orthorhombic Cr5C4N (Amm2); r²SCAN; formation energy per atom: -0.08 eV/atom
C40 chromium disilicide; r²SCAN; lattice thermal conductivity along the a axis at 300 K from the Boltzmann transport equation with r2SCAN: 25.29 W m⁻¹ K⁻¹; phonon thermal conductivity along b at 300 K from r²SCAN Boltzmann transport calculations: 25.29 W m⁻¹ K⁻¹; κL,c(300 K) from DFT (r2SCAN) + phonon BTE: 34.37 W m⁻¹ K⁻¹; phonon mean-free-path at a normalised accumulated thermal conductivity of 0.5 at 300 K (Peierls–Boltzmann equation, r²SCAN): 39.1 nm; Tr(κL)/3 of the isotopically pure material at 300 K (BTE, r2SCAN functional): 30.42 W m⁻¹ K⁻¹; four-phonon scattering fraction for heat-carrying modes at 300 K from the Boltzmann transport equation with r2SCAN: 4.7 % [experiment: thermal conductivity = 10.5 W/(m K) (single crystal, in the basal plane, 300 K, less the electrons' part), thermal conductivity = 14.5 W/(m K) (single crystal, along c, 300 K, less the electrons' part)]
tetragonal dititanium oxide (P42/mnm); r²SCAN; calculated density: 5.06 g/cc; formation energy ΔEcp relative to the most competing phases: 59 meV per atom; atomization energy per atom: 6.00 eV/atom; D(EF): 0.57 per eV per atom [experiment: Ti2O (hexagonal, P-3m1): density = 5 g/cm³ (X-ray density)]
monoclinic K2InGaSn4 (Cc), temperature: 600, bands: hse06, carriers: holes, doping: 19; perturbation theory (r2SCAN); high-frequency dielectric constant ε∞ used in the AMSET calculation: 20.4
rhombohedral HfNb3O6 (R-3); HSE06; volume per atom: 13.9 Å^3/atom
cubic LiScPb (F-43m); r²SCAN; magnetic moment per atom: 0.00 μ_B/atom
monoclinic ScSbO4 (P2/c), wavelength: 193, thickness: 2000, diameter: 80, bias: 5, gap: HSE06, bands: semilocal; HSE06, with r2SCAN's spin-orbit correction; calculated energy gap of the photodiode's absorbing layer: 4.77 eV
Dy2HfRu3 (P4/mmm); r²SCAN; r2SCAN electron-phonon resistivity at 300 K in the lowest-resistivity direction: 5.87 micro-ohm cm; maximum-to-minimum directional resistivity ratio from the r²SCAN functional: 1.08; r2SCAN electron-phonon resistivity at 77 K in the Ziman approximation: 1.09 micro-ohm cm; phonon-limited temperature coefficient of resistivity α (r2SCAN, 300 K): 0.352 % per K; Drude momentum relaxation time at T = 300 K calculated with r²SCAN: 22.1 fs; intraband plasma energy at the r2SCAN level: 6.07 eV